compound & symmetry & case & measured & method & remark & result \\
\hline
ordered Sn₀.₂₅Si₀.₂₅Ge₀.₅ & Pmc2₁ & - & - & sX-LDA & doubtful: the gap is so narrow that the bands may be crossed or inverted & computed smallest direct gap 0.029 eV \\
YSc₂Al₂N₅ & R3m & - & - & DFT-HSE06 & - & computed smallest direct gap 2.182 eV \\
PAt₃ & R3̄ & ε_biax = +1.5% in the (0001) plane & - & DD-PBE0 & - & computed smallest direct gap 1.747 eV \\
Be₂F₃I & Cm & +1% axial strain in the [010] direction & - & DD-RSH-CAM & - & computed smallest direct gap 8.501 eV \\
Se2S & P21 & -2.4% biaxial strain in the (001) plane & - & GLLB-SC & - & computed smallest direct gap 2.658 eV \\
C₃H₁₂GaN & R3m & under 4 GPa & - & r2SCAN+D3(BJ) & - & computed smallest direct gap 6.114 eV \\
trirutile lithium hexafluorotitanate & - & - & - & DFT-HSE06 & - & computed smallest direct gap 6.692 eV \\
NaBaHgBi & F4̄3m & ε_biax = +1% in the (111) plane & - & QSGW & - & computed smallest direct gap 1.287 eV \\
Ba2La2O5 & P21/c & +1.5% biaxial strain in the (001) plane & - & evGW0@r2SCAN & - & computed smallest direct gap 5.883 eV \\
KCO₂H & Cmcm & ε_biax = -2% in the (100) plane & - & r2SCANh & - & computed smallest direct gap 5.848 eV; median energy of the optical transitions 14.45 eV \\
C₆H₁₆O₁₄ & P1̄ & under 2 GPa & - & DSH & - & computed smallest direct gap 9.702 eV \\
ordered GaTe₀.₂₅S₀.₇₅ & Pm & strained +1.12% in shear between [100] and [010] & - & rev-vdW-DF2 & - & computed smallest direct gap 0.861 eV \\
carbon bisulfide & Cmce & under 2 GPa & - & rVV10 & - & computed smallest direct gap 2.259 eV \\
Sc₃InO₆ & R3 & - & - & GW (G0W0@r2SCAN) & - & computed smallest direct gap 5.780 eV; median energy of the optical transitions 9.634 eV \\
elemental fluorine & R3̄m & under 2 GPa & - & r2SCAN+D4 & - & computed smallest direct gap 3.381 eV \\
RaZn₂P₂ & P3̄m1 & using the RaCd₂P₂ cell parameters & - & DFT-HSE06 & - & computed smallest direct gap 1.040 eV \\
KHCl₂ & R3̄m & - & - & mBJ & - & computed smallest direct gap 8.139 eV \\
ilmenite-type LiNbO3 & R-3 & +2.25% uniaxial strain along [1-100], other dimensions held & unstrained LiNbO3 (R3c): smallest direct gap 4.3 eV (single crystal, 298 K, direct transition) & QSGW & - & computed smallest direct gap 6.907 eV \\
HfZrMo4O16 & C2 & at 20 GPa & - & DFT-HSE06 & - & computed smallest direct gap 4.298 eV \\
Ti₂Si₅C₇ & R3m & -2.25% (0001) biaxial strain, out-of-plane dimension fixed & - & GFN1-xTB (tight binding) & - & computed smallest direct gap 0.700 eV \\
RuCu₂O₂F₄ & C2/m & using the RuAg₂O₂F₄ cell parameters & - & DFT-HSE06 & - & computed smallest direct gap 1.401 eV; median energy of the optical transitions 2.150 eV \\
Cs₂MgH₄ & I4/mmm & - & - & AM05 & - & computed smallest direct gap 3.129 eV \\
carbon dioxide-III & Cmce & under 4 GPa & - & LMBJ & - & computed smallest direct gap 9.790 eV \\
C4H6N4O3Se2 & P-1 & at 3 GPa & - & SCAN+rVV10 & - & computed smallest direct gap 3.202 eV \\
Al₇As₄Sb₃ & R3 & +2.4% axial strain in the [0001] direction & - & DD-RSH-CAM & - & computed smallest direct gap 2.224 eV \\
Al₅GaN₅As & P1 & ε_biax = -2.4% in the (001) plane & - & DFT-HSE06 & - & computed smallest direct gap 2.190 eV; hole mass (harmonic mean over directions) 0.753 m_e; energy relative to the unstrained cell 13.63 meV/atom; mean in-plane stress, positive in tension -7.659 GPa \\
SrLaAlO4 & I4mm & - & - & evGW0@r2SCAN & - & computed smallest direct gap 5.581 eV \\
ZrTeSe₄ & C2/m & ε_biax = -3% in the (100) plane & - & PBE0-1/3 & - & computed smallest direct gap 1.986 eV \\
CuLuTe₂ & R3̄m & - & - & DFT-PBEsol & doubtful: the gap is so narrow that the bands may be crossed or inverted & computed smallest direct gap 0.932 eV \\
C10H10Br2N2Pd & C2/m & -3% biaxial strain in the (100) plane & - & DFT-HSE06 & - & computed smallest direct gap 3.686 eV \\
brannerite-type ZnV2O6 & C2/m & +3% biaxial strain in the (010) plane & unstrained ZnV2O6 (C2/m): smallest direct gap 2.6 eV (powder, diffuse reflectance) & r2SCAN0 & - & computed smallest direct gap 4.796 eV \\
NbOI2 & C2/m & on the lattice of NbOBr2 & - & SCAN+rVV10 & - & computed smallest direct gap 0.859 eV \\